First-principles data

Measurements on BaNb3O6 (R3m) find a volume of 13.19 Å³/atom (diffraction). BaNb3O6 (P4/mmm, No. 123) was studied in r2SCAN, where its volume per atom equals 13.7 Å³/atom.

Sr2CmTaO6 (R3) was studied in HSE06, where its calculated direct band gap equals 4.73 eV.

LaAcFe2O6 (R-3, No. 148) was studied in r²SCAN+U, where its volume per atom equals 12.4 Å³/atom.

Within r²SCAN+U, CdFeF5 (C2/c, No. 15) is found to have a mass per unit volume of 4.41 g/cm³ and an E_hull (compound itself excluded from the hull) of 33 meV/atom.